{"compound": "orthorhombic Si₅C₃Ge₂", "space_group": "#44", "method": "PBE+D3(BJ)", "average DOS within approximately ±0.2 eV of the Fermi level [states/eV per atom]": 0.124}
{"compound": "Pb8S3Se5", "space_group": "Pm", "system": "+1.6% biaxial strain in the (001) plane, other dimensions held", "method": "optB88-vdW", "CBM effective mass [m₀]": 0.14}
{"compound": "tetragonal LaLuAl₂O₆", "space_group": "#121", "system": "pressure: 6 GPa", "method": "PBE+D3(BJ)", "directionally averaged hole effective mass (harmonic mean) [m₀]": 1.082}
{"compound": "trigonal ordered In₀.₅Ga₀.₅N", "space_group": "#156", "method": "PET-OMat-S (machine-learned potential)", "Hill-averaged shear modulus GH [GPa]": 72.34, "modulus of elasticity (Hill average) [GPa]": 184.4, "c11 [GPa]": 234.5, "c12 [GPa]": 88.29, "c13 [GPa]": 74.96, "c33 [GPa]": 283.6}
{"compound": "Cu2TlTe2", "space_group": "I4/mmm", "method": "revPBE", "average DOS within approximately ±0.2 eV of the Fermi level [states/eV per atom]": 0.392}
{"compound": "theta-tantalum nitride", "space_group": "#187", "method": "PW91", "volume per atom [Å³/atom]": 11, "experiment": "volume = 10.78 Å³/atom (diffraction)"}
{"compound": "trigonal Mo₂SSe₂Te", "space_group": "#156", "system": "biaxial ε∥ = +0.75%, (0001) plane", "method": "DFT-LDA", "calculated VBM–CBM gap [eV]": 0.3}
{"compound": "MgNi2O3", "space_group": "P-3m1", "system": "-2% biaxial strain in the (0001) plane", "method": "DFT (PBEsol)", "ε⊥ (normal to the (0001) plane) [%]": 1.934}
{"compound": "hexagonal MoSeTe", "space_group": "#187", "system": "biaxial ε∥ = -2.4%, (0001) plane", "method": "rev-vdW-DF2", "cell parameter a [angstrom]": 3.334, "c-axis length [angstrom]": 13.71, "ρ [g/cm3]": 7.616, "mean distance to the closest neighbouring atom [angstrom]": 2.624, "min. Se–1NN distance [angstrom]": 2.547, "maximum first-shell Se–neighbour separation r_max [angstrom]": 2.547}
{"compound": "Mg4MnO5", "space_group": "R-3m", "system": "+1.6% uniaxial strain along [0001]", "method": "DFT (PBE)", "volume per atom [Å³/atom]": 10}
{"compound": "trigonal Pd₄Au₃Ag₂Cd₃", "space_group": "#164", "method": "r2SCAN meta-GGA", "ρ [g/cm3]": 12.70, "mean distance to the closest neighbouring atom [angstrom]": 2.775, "cell parameter a [angstrom]": 4.594, "c-axis length [angstrom]": 11.23, "average first-shell bond length around the Cd site [angstrom]": 2.958}
{"compound": "rhombohedral MoHfSiN", "space_group": "#160", "method": "PET-MAD-S 1.6 (machine-learned potential)", "Hill-averaged shear modulus GH [GPa]": 76.02, "modulus of elasticity (Hill average) [GPa]": 201.2, "c11 [GPa]": 248.9, "c12 [GPa]": 110.2, "c13 [GPa]": 184.6, "c33 [GPa]": 338.9}
{"compound": "L10 TiGa", "system": "+2.4% strain along the [001] axis, no transverse cell relaxation", "method": "DFT (PBEsol)", "average DOS within approximately ±0.2 eV of the Fermi level [states/eV per atom]": 0.723, "⟨vF⟩ [10⁵ m/s]": 4.137, "elastic strain energy [meV per atom]": 4.972, "stress along the uniaxial loading direction (positive for tension) [GPa]": 4.569}
{"compound": "monoclinic Ta₂NbCN₂", "space_group": "#6", "system": "biaxial ε∥ = -1.5%, (100) plane", "method": "DFT (PBE)", "maximum first-shell N–neighbour separation r_max [angstrom]": 2.194, "ε⊥ (normal to the (100) plane) [%]": 1.098}
{"compound": "Sb4P3As", "space_group": "Amm2", "system": "on the lattice of In4P3As", "method": "DFT-LDA", "average DOS within approximately ±0.2 eV of the Fermi level [states/eV per atom]": 0.440}
{"compound": "monoclinic CoPdNi₂Ge₄", "space_group": "#6", "method": "DFT (PBEsol)", "cell parameter a [angstrom]": 5.475, "b lattice parameter [angstrom]": 3.368, "c-axis length [angstrom]": 5.932, "ρ [g/cm3]": 8.703, "mean distance to the closest neighbouring atom [angstrom]": 2.350, "cell angle beta (conventional cell) [degrees]": 90.31}
{"compound": "orthorhombic ZrCo₃Si₄", "space_group": "#25", "method": "DFT (PBE)", "magnetic moment [Bohr magnetons per atom]": 0.0}
{"compound": "HfZrTiN3", "space_group": "P3m1", "system": "+0.8% biaxial strain in the (0001) plane", "method": "MACE-MPA-0 (machine-learned potential)", "volume per atom [Å³/atom]": 11}
{"compound": "alpha-lithium aluminate", "system": "+0.8% [11̄00] uniaxial strain", "method": "vdW-DF-C09", "volume per atom [Å³/atom]": 8, "experiment": "unstrained LiAlO2 (P41212): volume = 10.52 Å³/atom (diffraction)"}
{"compound": "Sb₄S₃SeTe₂", "system": "nanosheet", "method": "PBE+D3(BJ)", "remark": "doubtful", "ionization energy [eV]": 5.1}
{"compound": "tetragonal AuAg₉InSn", "space_group": "#99", "system": "-1% [001] uniaxial strain", "method": "DFT (PBE)", "calculated VBM–CBM gap [eV]": 0.0}
{"compound": "monoclinic AuCu₃Sn₄", "space_group": "#12", "method": "DFT (PBE)", "volume per atom [Å³/atom]": 21}
{"compound": "tetragonal ordered Ta₀.₅Nb₀.₅Al₃", "space_group": "#123", "system": "biaxial ε∥ = -1%, (001) plane", "method": "MACE-MPA-0 (machine-learned potential)", "elastic strain energy [meV per atom]": 3.864, "mean in-plane stress (negative in compression) [GPa]": -4.136}
{"compound": "hexagonal ordered Ta₀.₅Nb₀.₅N", "space_group": "#187", "method": "PET-OMAD-S (machine-learned potential)", "Hill-averaged shear modulus GH [GPa]": 193.5, "modulus of elasticity (Hill average) [GPa]": 479.6, "c11 [GPa]": 539.1, "c12 [GPa]": 177.5, "c13 [GPa]": 159.9, "c33 [GPa]": 695.8}
{"compound": "Sn3Zr3C4Ge2", "space_group": "P3m1", "method": "rev-vdW-DF2", "average DOS within approximately ±0.4 eV of the Fermi level [states/eV per atom]": 0.348}
{"compound": "tetragonal KCdSb", "space_group": "#129", "method": "DFT (PBEsol)", "remark": "without LO-TO splitting", "highest phonon wavenumber at q = 0 (without LO–TO splitting) [cm^-1]": 145}
{"compound": "ZrTi3S8", "system": "sheet", "method": "DFT (PBE)", "conduction band minimum below the vacuum level [eV]": 5.7}
{"compound": "ZnMnS2", "space_group": "R3m", "method": "r2SCAN meta-GGA", "remark": "not the ground state", "directionally averaged hole effective mass (harmonic mean) [m₀]": 0.479, "maximum local spin moment [μ_B]": 4.285}
{"compound": "cubic Pt₇Li", "space_group": "#225", "method": "r²SCAN+SOC", "volume per atom [Å³/atom]": 15, "experiment": "volume = 14.41 Å³/atom (diffraction)"}
{"compound": "trigonal SnCd₂Se₂Te", "space_group": "#164", "method": "DFT (PBEsol)", "average DOS within approximately ±0.2 eV of the Fermi level [states/eV per atom]": 0.132}
{"compound": "orthorhombic cadmium germanium arsenide", "space_group": "#38", "system": "biaxial ε∥ = -1%, (001) plane", "method": "DFT (PBE)", "volume per atom [Å³/atom]": 27}
{"compound": "trigonal In₂GaN₃", "space_group": "#156", "system": "shear strain of +3% between the [11̄00] and [0001] directions", "method": "DFT (PBE)", "calculated Eg^dir [eV]": 0.225}